## tetragonal Mg3BN3 [P4/mmm], +2% uniaxial strain along [001], other dimensions held
r2SCANh results
calculated smallest direct gap: 1.663 eV
energy relative to the unstrained cell: 3.627 meV/atom
uniaxial stress, positive in tension: 5.689 GPa

## monoclinic RhBr3 [C2/m], at 1 GPa
rVV10 results
calculated band gap: 0.97 eV

## HfSc3Ga4Sb4 [I4mm]
OFR2 results
density of states within about 0.4 eV of the Fermi level: 0.432 states/eV per atom

## fluorite CaF2
DFT (PBEsol) results
remark: without LO-TO splitting
top optical phonon: 319 cm⁻¹
measured: highest zone-centre phonon = 323 cm⁻¹ (fluorite, single crystal, 300 K, Raman spectroscopy)

## VCuN [P4/nmm], at 12 GPa
DFT (PBEsol) results
remark: without LO-TO splitting
top optical phonon: 633 cm⁻¹

## trigonal BaHfV2O8 [P-3m1], -1% biaxial strain in the (10-10) plane
BEEF-vdW results
volume: 17.0 Å³ per atom

## cubic BTaO4 [F-43m]
DFT (LDA) results
shear modulus (Hill average): 37.42 GPa
Young's modulus (Hill average): 103.3 GPa
elastic constant C11: 178.9 GPa
elastic constant C12: 126.9 GPa
elastic constant C44: 47.74 GPa

## rhombohedral Zn5S2Se2Te [R3m]
hybrid DFT (HSE06) results
mean electron mass: 0.16 electron masses

## orthorhombic HfTi2WN4 [Pmm2]
DFT (r2SCAN) results
density of states within about 0.2 eV of the Fermi level: 0.405 states/eV per atom

## rhombohedral CdInPSe [R3m], -1.5% uniaxial strain along [0001]
DFT (PBEsol) results
volume: 26.5 Å³ per atom

## monoclinic Ti4AsSbBi2 [P2/m]
DFT (PBEsol) results
bulk modulus: 95 GPa

## tetragonal MnTe [P4_2/mnm]
DFT (PBEsol) results
remark: not the ground state
volume: 31.9 Å³ per atom
measured: MnTe (P63/mmc): volume = 25.70 Å³/atom (300 K, diffraction)

## Au2Br3Cl [Pm]
r2SCAN+D3(BJ) results
calculated band gap: 0.00 eV

## monoclinic NaLi2N9 [C2/m]
SevenNet-l3i5 (machine-learned potential) results
transverse speed of sound in a polycrystal: 2.332 km/s
elastic Debye temperature: 336.3 K

## cubic Mg3Co4Si4 [I-43m]
WC results
density of states within about 0.4 eV of the Fermi level: 0.422 states/eV per atom

## tetragonal Ta5NbIr2Ni4 [I4/mmm]
DFT (PBEsol) results
energy of formation: -0.29 eV per atom

## orthorhombic TiPtPd2 [Cmcm]
DFT (PBEsol) results
lowest optical phonon at the zone centre (negative if imaginary): 74.62 cm⁻¹
electron-phonon coupling constant λ: 0.211
electrons' mean free path at 300 K: 30.08 nm

## trigonal NbTaSi2C4 [P3m1], -1.6% uniaxial strain along [11-20]
DFT (r2SCAN) results
density of states within about 0.2 eV of the Fermi level: 0.354 states/eV per atom
energy relative to the unstrained cell: 3.565 meV/atom
uniaxial stress, positive in tension: -5.737 GPa

## cubic MoCd4 [Im-3m]
DFT (r2SCAN) results
density of states within about 0.2 eV of the Fermi level: 0.682 states/eV per atom
spin polarisation near the Fermi level: -28.02 %
largest spin moment on one atom: 2.665 μB

## wurtzite ZnSe [P6_3mc], -1% biaxial strain in the (11-20) plane
DFT (r2SCAN) results
volume: 22.5 Å³ per atom
measured: unstrained ZnSe (P63mc): volume = 22.39 Å³/atom (diffraction)

## tetragonal Nb4Co3Ir [I4/mmm]
hybrid DFT (HSE06) results
calculated band gap: 0.00 eV

## K2Cd2OSe2 [C2/m], +3% biaxial strain in the (010) plane
DFT (LDA) results
lowest optical phonon at the zone centre (negative if imaginary): 56.58 cm⁻¹

## monoclinic AuAsTe [Cm]
HSE06+D3(BJ) results
calculated band gap: 0.00 eV

## beta-As2Te3 [R-3m], +1.6% biaxial strain in the (0001) plane
HISS results
calculated smallest direct gap: 0.486 eV
measured: unstrained As2Te3 (C2/m): band gap = 1.0 eV (298 K)

## tetragonal Sn2GeSi5 [P-42m]
SCAN results
hole mass (harmonic mean over directions): 0.155 m_e

## orthorhombic Ca5TeSe4 [Immm]
PBEsol+D3(BJ) results
hole mass (harmonic mean over directions): 0.400 m_e

## MgYPdGa [F-43m]
DFT (r2SCAN) results
remark: doubtful: two programs disagree under PBEsol
resistivity at 300 K: 39.3 μΩ cm

## tetragonal CdIn2SiN4 [I-42m]
DFT (PBEsol) results
volume: 13.5 Å³ per atom

## monoclinic La3Y3Bi3TeSe2 [Cm]
r2SCAN+D3(BJ)-ATM results
energy of formation: -1.61 eV per atom

## tetragonal MgZn3O4 [I-42m], +1% uniaxial strain along [100]
evGW@r2SCAN results
calculated smallest direct gap: 4.137 eV
measured: MgZn3O4 (alloy, P63mc): band gap = 3.83 eV (film, optical absorption)

## tetragonal V2Pt3Zn [P4/mmm], -0.75% uniaxial strain along [001]
DFT (r2SCAN) results
mean transverse strain: 0.215 %

## monoclinic CsH2N [Cm], -1% biaxial strain in the (100) plane
PET-MAD-S 1.6 (machine-learned potential) results
remark: doubtful: it relaxed to a cell whose proportions differ from the given one's by over 8%
volume: 17.9 Å³ per atom